First-principles data

the In-Ir-Ag compound In3Ir2Ag (P4/mmm) (using the Cd3Ir2Ag cell parameters) was studied in HSE06 (remark: without LO-TO splitting), where its ω_max(Γ) equals 176 cm⁻¹.

Within PBEsol, the Y-Cu-In compound YCuIn5 (P4/mmm) (remark: without LO-TO splitting) is found to have an ω_max(Γ) of 174 cm⁻¹.

Within PET-OMat-S (machine-learned potential), the lutetium gallium aluminum nitride Lu3GaAlN5 (I4mm) (remark: without LO-TO splitting) is found to have an ω_max(Γ) of 751 cm⁻¹.

ferroelectric LiNbO3 (R3c) (-1% biaxial strain in the (0001) plane) was studied in r²SCAN (remark: without LO-TO splitting), where its ω_max(Γ) equals 893 cm⁻¹. When unstrained LiNbO3 (R-3) is measured, the highest zone-centre phonon is 738 cm⁻¹ (powder, Raman scattering).

Within r2SCAN+D3(BJ), cinnabar-type HgSe (-1.5% equibiaxial strain in (11-20)) (remark: without LO-TO splitting) is found to have an ω_max(Γ) of 223 cm⁻¹. When unstrained HgSe (F-43m) is measured, the highest zone-centre phonon is 132 cm⁻¹ (far-infrared reflectivity).

Within PET-MAD-S 1.6 (machine-learned potential), the Au-Pd compound AuPd (I4_1/amd) (remark: without LO-TO splitting) is found to have an ω_max(Γ) of 173 cm⁻¹.

Within PET-OMat-S (machine-learned potential), the Cu-Hf-Bi compound CuHf2Bi3 (P-4m2) (remark: without LO-TO splitting) is found to have an ω_max(Γ) of 135 cm⁻¹.

Within r²SCAN, Cu2SiSe2Te (Imm2) (remark: without LO-TO splitting) is found to have an ω_max(Γ) of 412 cm⁻¹.